## stannite-type Cu$_{2}$HgGeS$_{4}$, B$_{Ge}$ defect, 1 in 4
DFT-r2SCAN results
a-axis length: 5.441 Å
c-axis length: 10.38 Å
average of the 4 shortest interatomic distances from the doping site: 1.962 Å
change in average atomic volume: -3.404 %

## Ni3Al8 in C2/m, Cu substituting for Ni (next to 12 Al), 1 in 9
DFT-r2SCAN results
a-axis length: 8.488 Å
lattice parameter b: 3.735 Å
c-axis length: 9.818 Å
average of the 12 shortest interatomic distances from the doping site: 2.707 Å
change in average atomic volume: 0.793 %

## Cu3BiS4 in Pmn21, Sn substituting for Bi, 1 in 4
DFT-r2SCAN results
a-axis length: 7.606 Å
lattice parameter b: 6.558 Å
c-axis length: 6.390 Å
average of the 4 shortest interatomic distances from the doping site: 2.460 Å
change in average atomic volume: -1.214 %

## In1 Mg2 Nb1 Rh4 in P4/mmm, Ge$_{In}$ defect, 1 in 4
DFT-r2SCAN results
a-axis length: 4.373 Å
c-axis length: 6.353 Å
average of the 14 shortest interatomic distances from the doping site: 2.854 Å
change in average atomic volume: -1.351 %

## enargite-type copper selenophosphate, Sc$_{Cu}$ defect (site 1 of 2), 1 in 12
DFT-r2SCAN results
a-axis length: 7.856 Å
lattice parameter b: 6.640 Å
c-axis length: 6.357 Å
average of the 4 shortest interatomic distances from the doping site: 2.634 Å
change in average atomic volume: 1.563 %

## LaOsGe3 in I4mm, Sn substituting for Ge (6-fold site), 3.7% Sn
DFT-r2SCAN results
a-axis length: 4.464 Å
c-axis length: 10.22 Å
average of the 2 shortest interatomic distances from the doping site: 2.596 Å
change in average atomic volume: 1.017 %

## Pt1 Te1 in R-3m, Ca$_{Pt}$ defect, 12.5% Ca
r2SCAN+rVV10 results
a-axis length: 4.064 Å
c-axis length: 20.19 Å
average of the 6 shortest interatomic distances from the doping site: 2.927 Å
change in average atomic volume: 4.870 %

## TiIrGe in Pnma
DFT-r2SCAN results
a-axis length: 6.292 Å
lattice parameter b: 3.944 Å
c-axis length: 7.362 Å
expt.: a = 6.267, b = 3.944, c = 7.362 Å (polycrystal, 295 K, powder XRD, on the paper's own axes)

## Si1 Sr1 Zn1 in P-6m2
DFT-r2SCAN results
a-axis length: 4.227 Å
c-axis length: 4.643 Å
calculated density: 4.185 g/cc
average nearest-neighbour interatomic distance: 2.750 Å
mean nearest-neighbour (NN) distance of silicon for a coordination number of 3: 2.441 Å
expt.: Si1 Sr1 Zn1 (Ni2In type, P63/mmc): density 4.13 g/cm³ (direct density measurement)

## Ge1 Ta1 Ti2 in P4/mmm, Pb$_{Ge}$ defect, 1 in 8
DFT-r2SCAN results
a-axis length: 3.359 Å
c-axis length: 5.902 Å
average of the 10 shortest interatomic distances from the doping site: 2.875 Å
change in average atomic volume: 1.844 %

## O2 Rb1 Sc1 in I-42d
DFT-HSE06 results
a-axis length: 5.964 Å
c-axis length: 8.636 Å
calculated density: 3.513 g/cc
average nearest-neighbour interatomic distance: 2.212 Å
separation of the closest pair of atoms: 1.978 Å

## Pt3 Ti5 in P-4m2
DFT-r2SCAN results
a-axis length: 4.960 Å
c-axis length: 5.064 Å